Calculated properties

When I3 In1 Zn1 (C2/m, No. 12) is calculated with r2SCAN+rVV10, the mean Zn-site bond distance (CN = 4) is 2.620 angstrom.
Experimentally, AlP (F-43m) has a band gap of 2.45 eV (300 K, indirect absorption edge). We ran PBEsol on rock-salt AlP and found that its calculated band-gap energy is 0.0 eV.
When Co3 Ni1 Zr2 (R-3m, No. 166) is calculated with r2SCAN+rVV10, the electronic density of states near the Fermi level (within about 0.2 eV) is 1.206 states/eV per atom.
We ran PBEsol on LaY3Co2In2 (Cm) (-1% biaxial strain in the (001) plane) and found that its electronic density of states near the Fermi level (within about 0.2 eV) is 0.780 states/eV per atom, its ΔE vs. the undeformed cell is 1.572 meV atom⁻¹ and its mean in-plane stress σ∥ (positive = tensile) is -0.997 GPa.
When Al4 Cu1 Ge2 Y1 (R-3m, No. 166) is calculated with PBEsol, the frequency of the lowest Γ-point optical mode (negative values denote imaginary frequencies) is 74.39 cm⁻¹.
We ran HLE17 on Fe1 I1 O6 Rb1 (P312, No. 149) (remark: doubtful) and found that its directionally averaged hole effective mass (harmonic mean) is 4.424 m0.
When As1 Bi2 P1 Sc4 (P2/m, No. 10) ((010)-plane biaxial strain: -3%) is calculated with r2SCAN, the electronic density of states near the Fermi level (within about 0.2 eV) is 0.200 states/eV per atom, the ΔE vs. the undeformed cell is 21.79 meV atom⁻¹ and the mean in-plane stress σ∥ (positive = tensile) is -5.137 GPa.
We ran r2SCAN on L12 Ni3Sn (Pm-3m) (-1% biaxial strain in the (001) plane) (remark: doubtful: the average over energy may be far from the value at the Fermi level itself, and can even change the other way) and found that its electronic density of states near the Fermi level (within about 0.2 eV) is 0.663 states/eV per atom.
We ran HSE06 on Sc1 Y5 Zn6 (Immm, No. 71) and found that its calculated band-gap energy is 0.0 eV.
When Ir3 Ni1 (R-3m, No. 166) is calculated with r2SCAN, the electronic density of states near the Fermi level (within about 0.2 eV) is 1.055 states/eV per atom, the mean Fermi speed is 4.797 10⁵ m/s, the spin polarization around the Fermi energy is -20.41 % and the highest spin magnetic moment among all atomic sites is 0.566 μB.
When Ge1 N4 Si1 Zr1 (Imma, No. 74) ((001)-plane biaxial strain: -0.5%) is calculated with r2SCAN, the ΔE vs. the undeformed cell is 0.826 meV atom⁻¹ and the mean in-plane stress σ∥ (positive = tensile) is -2.262 GPa.
When Al1 Cu3 Nb1 (Cmcm, No. 63) is calculated with PBEsol, the bulk elastic modulus is 166 GPa.
When Al1 Fe4 Hf3 (R-3m, No. 166) is calculated with PBEsol, the enthalpy of formation is -0.4 eV per atom.
We ran rMS-RPBEl on Ni2 Pt1 (P-3m1, No. 164) (fixed Ir₂Pt cell) and found that its magnetic moment per atom is 0.7 μB/atom.
We ran r2SCAN on CoNi3SiGe (P-6m2) and found that its power reflection coefficient at 589 nm is 50.80 %, its refractive index at a wavelength of 589 nm is 2.313, its extinction coefficient k at 589 nm is 2.798, its refractive index at a wavelength of 193 nm is 2.325 and its extinction coefficient k at 193 nm is 2.259.
When Au1 Pt5 (Cmmm, No. 65) (fixed Pt₅Ni cell) is calculated with PBEsol, the power reflection coefficient at 589 nm is 75.78 %, the refractive index at a wavelength of 589 nm is 2.095, the extinction coefficient k at 589 nm is 5.003, the refractive index at a wavelength of 193 nm is 1.352 and the extinction coefficient k at 193 nm is 1.340.
We ran HSE06 on Fe7 Pd1 (I4/mmm, No. 139) (fixed Fe₇Ni cell) and found that its magnetic moment per atom is 2.5 μB/atom.
When Na2 S3 Sb2 Se1 (C2/m, No. 12) is calculated with PBEsol, the V/N is 23 Å^3/atom.
When Al1 F6 K3 (I41/a) is measured, the formation enthalpy is -3358.1 kJ/mol. When Al1 F6 K3 (I4/m, No. 87) is calculated with PET-MAD-S 1.6 (machine-learned potential), the enthalpy of formation is -3.5 eV per atom.
Measurements on CaSiO3 (P-1) at ambient pressure find a volume of 12.56 Å³/atom (diffraction). When davemaoite (CaSiO₃) (Pm-3m, No. 221) (external pressure of 6 GPa) is calculated with rigid-ion Morse (force field), the V/N is 9 Å^3/atom.
We ran r2SCAN+D3(BJ) on Al1 Br6 Ga1 Pb1 (R3, No. 146) and found that its V/N is 33 Å^3/atom.
When O4 Sn2 Ti1 (P4₂/mbc, No. 135) ((001)-plane biaxial strain: +1.5%) is calculated with PET-OMat-S (machine-learned potential), the V/N is 16 Å^3/atom.
We ran LDA on Au1 Cu1 Na2 Se2 (C2/m, No. 12) and found that its enthalpy of formation is -0.4 eV per atom.
When O4 Ru1 (C2/c, No. 15) ((001)-plane biaxial strain: -1%) is calculated with r2SCAN+D3(BJ), the ΔE vs. the undeformed cell is 0.645 meV atom⁻¹ and the mean in-plane stress σ∥ (positive = tensile) is -0.383 GPa.
When Hg3 Se3 Te1 Zn1 (Pmm2, No. 25) is calculated with PBEsol, the bulk elastic modulus is 51 GPa.
We ran rev-vdW-DF2 on RhO2 (R-3m) (on the lattice of CoO2) and found that its magnetic moment per atom is 0.2 μB/atom.
When Ag4 Pd2 Ti1 (C2/m, No. 12) is calculated with BEEF-vdW, the calculated band-gap energy is 0.0 eV.
When Rh2 Ru1 Ti3 (P4/mmm, No. 123) is calculated with PET-OMat-S (machine-learned potential), the bulk elastic modulus is 186 GPa.
When C₄H₆N₂S₂Sn (Pmmn, No. 59) (external pressure of 1 GPa) is calculated with r2SCAN+D3(BJ) (remark: doubtful), the directionally averaged hole effective mass (harmonic mean) is 3.884 m0.
When B3 Zr2 (Cmcm, No. 63) (-1% [001] uniaxial strain) is calculated with HSE06, the V/N is 11 Å^3/atom.
We ran PET-OMat-S+D3(BJ) (machine-learned potential) on In2 Mg2 Se3 Te2 (P-3m1, No. 164) and found that its frequency of the lowest Γ-point optical mode (negative values denote imaginary frequencies) is 29.12 cm⁻¹.
We ran LDA on Mo1 Ni1 (Pm-3m, No. 221) and found that its electronic density of states near the Fermi level (within about 0.2 eV) is 1.509 states/eV per atom and its mean Fermi speed is 3.456 10⁵ m/s.